formula & space group & case & theory & remark & result & experimental value \\
\hline
Fe7Mo & P-6m2 & at 4 GPa & r²SCAN+rVV10 & - & average DOS within approximately ±0.2 eV of the Fermi level 1.077 states/eV per atom & - \\
MnPt & P4/mmm & - & revPBE & not the ground state & average DOS within approximately ±0.2 eV of the Fermi level 0.523 states/eV per atom; ⟨v$_F$⟩ 5.329 10⁵ m/s; spin polarization near the Fermi level -12.22 %; largest local spin magnetic moment μ$_{spin}$ 3.687 Bohr magnetons & ordered moment = 4.3 μB (tetragonal, for Mn, 290 K) \\
trigonal HfN$_3$Ru$_2$ & P-3m1 & - & DFT (LDA) & - & average DOS within approximately ±0.2 eV of the Fermi level 0.616 states/eV per atom & - \\
NbS2 & - & sheet & DFT-PBE & - & average DOS within approximately ±0.2 eV of the Fermi level 0.623 states/eV per atom & - \\
hexagonal GeSi & P6$_3$/mmc & - & revPBE & - & average DOS within approximately ±0.2 eV of the Fermi level 0.370 states/eV per atom & - \\
L10 CuNi & - & - & WC & doubtful & average DOS within approximately ±0.2 eV of the Fermi level 1.153 states/eV per atom & - \\
GeSi3C4 & Pmm2 & - & GFN1-xTB (tight binding) & - & average DOS within approximately ±0.2 eV of the Fermi level 0.221 states/eV per atom & - \\
orthorhombic C$_4$MoNbW$_2$ & Cmm2 & - & DFT-PBEsol & - & average DOS within approximately ±0.2 eV of the Fermi level 0.362 states/eV per atom & - \\
trigonal NbO$_6$Ta$_2$ & P-3m1 & (0001) plane strained biaxially by -2.4% & DFT-PBE & - & average DOS within approximately ±0.2 eV of the Fermi level 1.024 states/eV per atom; ⟨σ$_∥$⟩ (tension positive) -5.019 GPa & - \\
rhombohedral BiCuTe$_2$ & R3m & - & DFT-PBEsol & - & average DOS within approximately ±0.2 eV of the Fermi level 0.327 states/eV per atom & - \\
cubic Ba$_2$CoFeO$_6$ & Fm-3m & - & DFT-PBEsol & - & average DOS within approximately ±0.2 eV of the Fermi level 0.489 states/eV per atom; spin polarization near the Fermi level -58.42 %; largest local spin magnetic moment μ$_{spin}$ 2.629 Bohr magnetons & - \\
tetragonal Ni & I4/mmm & pressurized to 2 GPa & DFT (r2SCAN) & - & average DOS within approximately ±0.2 eV of the Fermi level 1.028 states/eV per atom; ⟨v$_F$⟩ 4.154 10⁵ m/s; spin polarization near the Fermi level -71.95 %; largest local spin magnetic moment μ$_{spin}$ 0.646 Bohr magnetons & Ni (Fm-3m) at ambient pressure: ordered moment = 0.62 μB (for Ni, neutron scattering) \\
Ga4NP2Sb & P-4m2 & - & DFT-PBEsol & - & average DOS within approximately ±0.2 eV of the Fermi level 0.087 states/eV per atom & - \\
cubic C$_3$GeTa$_4$ & P-43m & - & DFT (LDA) & - & average DOS within approximately ±0.2 eV of the Fermi level 0.374 states/eV per atom & - \\
rock-salt GaP & Fm-3m & - & DFT-PBE & - & average DOS within approximately ±0.2 eV of the Fermi level 0.557 states/eV per atom; ⟨v$_F$⟩ 7.996 10⁵ m/s; energy difference ΔE with respect to the zincblende phase 410.4 meV atom⁻¹ & - \\
tetragonal HfNbRu$_4$Si$_4$ & P4/mmm & - & DFT-PBEsol & - & average DOS within approximately ±0.2 eV of the Fermi level 0.646 states/eV per atom & - \\